Simulation summary

L12 MnPt$_{3}$ in Pm-3m by LDA (VWN) → mean density of states in a window of roughly ±0.2 eV centred on E$_{F}$ 0.871 states/eV per atom, mean Fermi velocity ⟨v$_{F}$⟩ 3.854 10⁵ m/s, spin polarisation in the vicinity of the Fermi level 27.78 %, highest spin magnetic moment among all atomic sites 3.714 μ_B; vs experiment: ordered moment 3.6 μB (Cu3Au type, for Mn, 77 K, neutron diffraction and magnetization)
PtCu in C2/m by r2SCAN → mean density of states in a window of roughly ±0.2 eV centred on E$_{F}$ 0.620 states/eV per atom
Fe2RhCo in P4/mmm, (110) surface, 6.1 Å film by PW91 → mean density of states in a window of roughly ±0.2 eV centred on E$_{F}$ 0.677 states/eV per atom, spin polarisation in the vicinity of the Fermi level -52.45 %, highest spin magnetic moment among all atomic sites 3.093 μ_B
Ag (elemental silver) in R-3m, (0001) face, 7.1 Å film by vdW-DF-cx → mean density of states in a window of roughly ±0.2 eV centred on E$_{F}$ 0.299 states/eV per atom
HfZr2N3 in I4/mmm, (001) surface, 6.8 Å film by PBE → mean density of states in a window of roughly ±0.2 eV centred on E$_{F}$ 0.305 states/eV per atom
D03 triiron silicide by PBEsol → mean density of states in a window of roughly ±0.2 eV centred on E$_{F}$ 0.755 states/eV per atom, mean Fermi velocity ⟨v$_{F}$⟩ 2.629 10⁵ m/s, spin polarisation in the vicinity of the Fermi level -16.02 %, highest spin magnetic moment among all atomic sites 2.523 μ_B; vs experiment: ordered moment 1.35 μB (DO3 ordered, for Fe, polarized neutron diffraction)
Co in Fm-3m, (111) surface, 22.0 Å film by PBE → mean density of states in a window of roughly ±0.2 eV centred on E$_{F}$ 1.054 states/eV per atom, spin polarisation in the vicinity of the Fermi level -70.91 %, highest spin magnetic moment among all atomic sites 1.756 μ_B
(110) cubic tantalum monocarbide surface, 9.4 Å film by LDA → mean density of states in a window of roughly ±0.2 eV centred on E$_{F}$ 0.372 states/eV per atom
ZrNi, (001) slab, about 8 Å thick, with Si for the outermost Ni by LDA → mean density of states in a window of roughly ±0.2 eV centred on E$_{F}$ 1.043 states/eV per atom
ZrTiSe3Te in Pm, sheet, 2 layers by r2SCAN+D3(BJ) (remark: doubtful: differences from other cells or methods may come from unequal k-meshes, smearings or other settings) → mean density of states in a window of roughly ±0.2 eV centred on E$_{F}$ 0.158 states/eV per atom
PtAg3Cu4 in R3m by r2SCAN → mean density of states in a window of roughly ±0.2 eV centred on E$_{F}$ 0.284 states/eV per atom
Sn2PbSi in P21/m, (010) surface, 8.9 Å film by r2SCAN → mean density of states in a window of roughly ±0.2 eV centred on E$_{F}$ 0.325 states/eV per atom
(001) IrCo surface in C2/m, 8.6 Å film by RPBE → mean density of states in a window of roughly ±0.2 eV centred on E$_{F}$ 1.535 states/eV per atom, spin polarisation in the vicinity of the Fermi level -16.00 %, highest spin magnetic moment among all atomic sites 1.684 μ_B
C54 TiSi2 in Fddd, (001) surface, 4.3 Å film by PBEsol → mean density of states in a window of roughly ±0.2 eV centred on E$_{F}$ 0.768 states/eV per atom
InCu$_{3}$O$_{2}$ in R-3m by PBE+D3(BJ) (remark: doubtful) → mean density of states in a window of roughly ±0.2 eV centred on E$_{F}$ 0.052 states/eV per atom
(100) ZrTa$_{4}$C$_{5}$ surface in C2/m, 9.1 Å film by PBEsol → mean density of states in a window of roughly ±0.2 eV centred on E$_{F}$ 0.424 states/eV per atom
ordered Si$_{0.5}$Ge$_{0.25}$Sn$_{0.25}$ in R3m by PBE (remark: doubtful) → mean density of states in a window of roughly ±0.2 eV centred on E$_{F}$ 0.058 states/eV per atom
B20 nickel monosilicide by PBE → mean density of states in a window of roughly ±0.2 eV centred on E$_{F}$ 0.336 states/eV per atom
Co2B in I4/mcm, (101) surface, 4.8 Å film by optB88-vdW → mean density of states in a window of roughly ±0.2 eV centred on E$_{F}$ 1.232 states/eV per atom, spin polarisation in the vicinity of the Fermi level -69.09 %, highest spin magnetic moment among all atomic sites 1.127 μ_B
Ag2Cu3Al5 in C2/m, (010) surface, 8.3 Å film by PBEsol → mean density of states in a window of roughly ±0.2 eV centred on E$_{F}$ 0.382 states/eV per atom
FeB-type TiSi in Pnma, (100) surface, 16.1 Å film by rVV10 → mean density of states in a window of roughly ±0.2 eV centred on E$_{F}$ 0.519 states/eV per atom
MoP$_{2}$ (molybdenum diphosphide) in C2/m, (100) face, 3.7 Å film by PBE → mean density of states in a window of roughly ±0.2 eV centred on E$_{F}$ 0.655 states/eV per atom
Sb$_{4}$As$_{3}$Br$_{3}$ in C2/m by LDA → mean density of states in a window of roughly ±0.2 eV centred on E$_{F}$ 0.159 states/eV per atom
Zr$_{2}$WTiSe$_{8}$ in C2/m, ultrathin sheet, 1 layer by LDA (remark: doubtful) → mean density of states in a window of roughly ±0.2 eV centred on E$_{F}$ 0.512 states/eV per atom
CrAs (chromium arsenide) in Pnma, (100) face, 5.6 Å film by LDA (remark: doubtful: the cells may differ in a second way, such as a distortion that only some of them made, so their differences needn't come from the stated change) → mean density of states in a window of roughly ±0.2 eV centred on E$_{F}$ 0.891 states/eV per atom, spin polarisation in the vicinity of the Fermi level 31.58 %, highest spin magnetic moment among all atomic sites 3.153 μ_B
TiGeSi in Fdd2, (010) surface, 10.7 Å film by LDA → mean density of states in a window of roughly ±0.2 eV centred on E$_{F}$ 0.640 states/eV per atom
(010) ordered NiSi$_{0.5}$Ge$_{0.5}$ surface in Pmc2$_{1}$, 11.3 Å film by r2SCAN+rVV10 → mean density of states in a window of roughly ±0.2 eV centred on E$_{F}$ 0.460 states/eV per atom
(101) AlCu surface in P4/mmm, 10.7 Å film by LDA → mean density of states in a window of roughly ±0.2 eV centred on E$_{F}$ 0.236 states/eV per atom
(010) Co$_{3}$NiSi$_{2}$ surface in P2$_{1}$/m, 7.3 Å film by r2SCAN+rVV10 → mean density of states in a window of roughly ±0.2 eV centred on E$_{F}$ 1.153 states/eV per atom
Cr (chromium metal) in Im-3m by PBE (remark: doubtful) → mean density of states in a window of roughly ±0.2 eV centred on E$_{F}$ 0.709 states/eV per atom, mean Fermi velocity ⟨v$_{F}$⟩ 5.165 10⁵ m/s
Ge$_{2}$P$_{2}$Te in P-3m1, ultrathin sheet, 3 layers by PBE+D3(BJ) → mean density of states in a window of roughly ±0.2 eV centred on E$_{F}$ 0.408 states/eV per atom
(110) Si$_{2}$CGe surface in Pmn2$_{1}$, 9.2 Å film by revPBE+D3(BJ) → mean density of states in a window of roughly ±0.2 eV centred on E$_{F}$ 0.229 states/eV per atom